First-principles data

1. CaAgGa3 (space group I-4m2, no. 119): PET-MAD-S 1.6 (machine-learned potential) incompressibility 63 GPa
2. WAlS4 (space group Cmmm, no. 65): r2SCAN+rVV10 E_form -0.72 eV/atom
3. CoPt2Pd (space group P4/mmm, no. 123), two-up, two-down spin sequence: DFT-r2SCAN maximum local spin moment 2.165 μB
4. InBi (space group P4/nmm): DFT-r2SCAN (remark: doubtful) electronic density of states near the Fermi level (within about 0.2 eV) 0.233 states/eV per atom, mean carrier speed at the Fermi energy 6.122 10⁵ m/s
5. LaSO (space group Cmce, no. 64), -2.4% isotropic strain within the (010) plane: DFT-PBEsol atomic volume 18.3 Å³ per atom; vs lab value: unstrained LaSO (Cmce): volume 19.43 Å³/atom (diffraction)
6. A15 V3Au, +1.5% isotropic strain within the (111) plane: LAK electronic density of states near the Fermi level (within about 0.2 eV) 1.438 states/eV per atom
7. ordered Sc0.75In0.25N (space group Pm-3m, no. 221), under biaxial strain of +2% in the (001) plane, other dimensions fixed: LAK strain energy per atom 12.56 meV per atom, mean in-plane stress σ_∥ (positive = tensile) 8.228 GPa
8. WNi4Al (space group F-43m, no. 216): DFT-HSE06 electronic density of states near the Fermi level (within about 0.2 eV) 0.542 states/eV per atom, spin polarization near E_F 50.01 %
9. PtSeO4 (space group Cmcm, no. 63): GW (G0W0 from HSE06) calculated minimum direct band gap 1.777 eV
10. C5H5BrNO4Re (space group P-1, no. 2), 3 GPa: CAM-B3LYP calculated minimum direct band gap 7.102 eV
11. Ga2AlAsP2 (space group C222_1, no. 20): DFT-PBEsol (remark: without LO-TO splitting) highest Γ-point phonon frequency 432 cm-1
12. La2YAg3O6 (space group C2/m): DFT-PBEsol electron effective mass 0.70 mₑ
13. ordered GaTe0.625Se0.375 (space group Pm, no. 6), Pm chemical order, 53% hetero-pairs: rev-vdW-DF2 E_form -0.40 eV/atom
14. COSe (space group R3m), +4.5% biaxial strain in the (10-10) plane: GLLB-SC (remark: doubtful) directional harmonic mean hole mass ⟨1/m_h*⟩⁻¹ 3.003 mₑ
15. Li3VO4 (trilithium vanadate) (space group P2/c, no. 13), ε_[010] = -1%, uniaxial: DFT-r2SCAN electron effective mass 3.32 mₑ
16. Zn3P2O8 (space group P-1, no. 2): DFT-HSE06 incompressibility 78 GPa
17. CoCu6 (space group R-3, no. 148): PET-OMat-S (machine-learned potential) elastic stiffness constant C44 48.75 GPa, ν (Hill average) 0.332, polycrystalline longitudinal sound velocity 5.014 km/s, transverse sound velocity v_t of the polycrystalline aggregate 2.515 km/s, θ_D from elastic constants 370.6 K
18. In3B2As4Sb (space group Cm): DFT-r2SCAN E_form -0.02 eV/atom
19. TiTcNiAl (space group F-43m, no. 216): DFT-r2SCAN crystallographic density D_x 7.156 g cm⁻³, average nearest-neighbor distance ⟨d_NN⟩ 2.593 Å, lattice parameter a 5.989 Å, mean Ni-site bond distance (CN = 8) 2.593 Å
20. Ta2P3 (space group C2/m, no. 12): DFT-PBEsol E_form -0.64 eV/atom
21. AlGaTe2 (space group Cm), +3% biaxial strain in the (001) plane, other dimensions held: DD-r2SCANH calculated E_g 1.59 eV
22. AgAlSe2 (silver aluminum diselenide) (space group Amm2, no. 38): AM05 (remark: doubtful: it includes the strain energy of another functional's geometry) E_form -0.39 eV/atom
23. BaCaSnO4 (space group Cmc2_1, no. 36): DFT-r2SCAN electron effective mass 0.43 mₑ
24. Fe5Si (space group P-62m, no. 189), fixed Ni5Si cell: DFT-PBEsol net magnetization 0.74 Bohr magnetons per atom